Simulation summary

compound & symmetry & system & method & remark & result & observed \\
\hline
PdInSb & P4/nmm, tetragonal & - & r2SCAN meta-GGA & doubtful & c-axis unscreened plasma energy 4.477 eV & - \\
Mg2Zn3Al & R-3m & - & DFT (PBEsol) & - & average volume per atom 16.6 A^3/atom & - \\
ordered YSb$_{0.2}$As$_{0.8}$ & Immm, orthorhombic & - & r2SCAN meta-GGA & - & average volume per atom 25.7 A^3/atom & - \\
zinc-blende GaN & F-43m, cubic & pressurized to 6 GPa & WC & - & calculated energy band gap 1.84 eV & GaN (β, F-43m) at ambient pressure: band gap = 3.23 eV (300 K, direct) \\
Ga7AlN5As3 & P3m1 & -1.5% biaxial strain in the (0001) plane & HSEsol & - & calculated energy band gap 0.00 eV & - \\
tetradymite Te$_2$Bi$_2$S & - & - & BEEF-vdW & - & average volume per atom 34.2 A^3/atom & volume = 32.29 Å³/atom (diffraction) \\
HfPbO4 & I41md & - & HSE06 hybrid DFT & - & calculated energy band gap 2.37 eV & - \\
ScIrSi & P-62m, hexagonal & - & SevenNet-l3i5 (machine-learned potential) & - & formation energy from the elements -1.14 eV per atom & - \\